Calculations on tetragonal BaF2 (P4/nmm) (under uniaxial strain of -1.5% in the [110] direction) with PET-OMat-S (machine-learned potential) yield a V/N of 19 Å³/atom. In the lab, unstrained BaF2 (Fm-3m) shows a volume of 19.86 Å³/atom (diffraction).
With LDA, we obtain for monoclinic NaCuH2S2 (Pm) a theoretical minimum direct energy gap of 1.425 eV.
With revTPSS, we obtain for rhombohedral Y5P4Sb (R-3m) a theoretical VBM–CBM gap of 0.0 eV.
Calculations on cubic LaPd4Ag (F-43m) with LDA yield a near-Fermi-level density of states (DOS, window half-width ≈ 0.2 eV) of 0.744 states/eV per atom.
With PBEsol, we obtain for orthorhombic CsCa2BiO5 (Immm) a wavenumber of the lowest-lying optical phonon at the Brillouin zone centre (negative if imaginary) of 74.21 cm^-1, a ⟨ε∞⟩ of 4.389 and a long-wavelength refractive index n∞ averaged over polarisation directions of 2.095.
With HSE06, we obtain for Sc2InS (R-3m) a ΔHf of -1.3 eV per atom.
With r2SCAN, we obtain for tetragonal Zr8Rh (I4/mmm) (constrained to the Nb8Rh lattice) a nearest-neighbor distance averaged over all atoms of 2.786 Å and an avg. NN distance at the Zr site (14 neighbors) of 3.024 Å.
Calculations on MgGaF5 (C2/c) with evGW0@r2SCAN yield a theoretical VBM–CBM gap of 10.5 eV.